SrV6O11 (space group P21/m); r²SCAN+U; volume: 10.6 Å³ per atom [experimental value: SrV6O11 (P63/mmc): volume 10.70 Å³/atom (diffraction)]